First-principles data

Calculations on triclinic ordered Si1.5Ge0.5N2O (space group P1) with MACE-MPA-0 (machine-learned potential) yield a formation energy from the elements of -1.46 eV/atom.
With GGA-PBEsol, we obtain for orthorhombic W3O8 (space group Cmmm) (remark: doubtful: it includes the strain energy of another functional's geometry) a formation energy from the elements of -2.13 eV/atom. When W3O8 (monoclinic) is measured, the formation enthalpy is -2274 kJ/mol, or -2.143 eV/atom (298 K).
Calculations on an As_Mo^0 center in monoclinic ordered W0.5Mo0.5P1.5As0.5 (space group Cm) (36 atoms per supercell, pure elements as reference) with r²SCAN (remark: doubtful: it includes the strain energy of another functional's geometry) yield an energy of formation of 4.16 eV.
Calculations on tetragonal K2PdBr4 (space group P4/mmm) with HSEsol (remark: doubtful) yield a theoretical width of the largest electronic gap close to EF of 2.573 eV. As measured, it has an optical gap of 1.82 eV (single crystal, 8 K, optical absorption).
With r²SCAN, we obtain for the (010) surface of Cd3ZnTe4 (space group Cm) (4.5 Å film) an E_vac − E_VBM of 5.77 eV.
Calculations on tetragonal Ga3SbS4 (space group I4/mmm) with SevenNet-0 (machine-learned potential) yield a formation energy from the elements of -0.19 eV/atom.
Calculations on the (11-20) facet of w-InN (9.0 Å slab) with r²SCAN (remark: doubtful: it includes the strain energy of another functional's geometry) yield a specific surface energy of 1.49 J m-2.
With DFT-LDA, we obtain for the (100) surface of Bi2O2Se (space group I4/mmm) (7.7 Å film) a specific surface energy of 0.72 J m-2.
With GGA-PBE, we obtain for an Al_Ge center in β-Ge3N4 (site fraction 1/12) a lattice parameter a of 8.170 Å, a cell length c of 3.117 Å, a mean distance between the dopant and its 4 nearest neighbours of 1.866 Å and a volume change per atom of 0.268 %.
With GGA-PBE, we obtain for rhombohedral ordered ScIn0.5Al0.5O3 (space group R3) a V/N of 11.3 Å³/atom.
Calculations on hexagonal AuAg3 (space group P-6m2) with GGA-PBEsol yield a D(E) averaged from about 0.4 eV below to about 0.4 eV above EF of 0.272 states/eV per atom.
With GGA-PBE, we obtain for orthorhombic Mg3FeF8 (space group Cmmm) a max. atomic spin moment ms of 3.845 μB.
Calculations on an atomically thin sheet of orthorhombic ordered Sn0.5Ge0.5Se (space group Pmc2_1) (1-layer) with HSE06@PBE (remark: doubtful) yield an E_vac − E_VBM of 4.98 eV.
Calculations on an atomically thin sheet of hexagonal BN (space group P-6m2) (thickness of 3 layers) with HSE06@PBE yield a theoretical min. direct gap of 5.987 eV. As measured, BN (hexagonal (layered), P63/mmc) has a smallest direct gap of 6.42 eV (film, 300 K, photocurrent excitation spectroscopy).
Calculations on a Cu_In^0 center (4-fold site) in cubic CuIn5Se8 (space group F-43m) (28 atoms per supercell, pure elements as reference) with GGA-PBEsol yield an energy of formation of 1.66 eV.
With MACE-MPA-0 (machine-learned potential), we obtain for Cd5ZnO6 (space group C2/m) a formation energy from the elements of -1.18 eV/atom.
With HSE, we obtain for Rh2O3 (space group R-3c) a theoretical energy gap of 2.39 eV. As measured, it has an optical gap of 1.22 eV (Rh2O3-I, corundum, indirect, weak transition near 830 nm, reflectance).
With HSE06@PBE, we obtain for the (010) facet of monoclinic YInB2N4 (space group Cm) (7.2 Å slab) an E_vac − E_VBM of 5.04 eV.
With PBEsol+D3, we obtain for romarchite (SnO) a D(E) averaged from about 0.2 eV below to about 0.2 eV above EF of 0.042 states/eV per atom.
With GGA-PBE, we obtain for the (110) facet of tetragonal MnNiO2 (space group P4/mmm) (8.7 Å slab) (remark: not the ground state; doubtful) a magnetization M of 1.54 μ_B/atom.
With GGA-PBE, we obtain for a V_Tl^0 center in rock salt TlBr (space group Fm-3m) (32-atom simulation cell, Br-rich chemical potentials) (remark: doubtful) an energy of formation of 0.06 eV.
With BLYP, we obtain for hexagonal CaMgCdS3 (space group P-62m) a harmonic mean of the directional hole effective masses of 0.734 m_0.
With SevenNet-l3i5 (machine-learned potential), we obtain for a Si_Ga center in rhombohedral ordered Ga0.25Al0.75P0.25As0.75 (space group R3m) (site fraction 1/4) a substitution energy E_sub of 0.78 eV.
Calculations on the (11-20) facet of rhombohedral BaTiNi2Sb2 (space group R3m) (6.4 Å slab) with GGA-PBEsol yield a specific surface energy of 1.12 J m-2.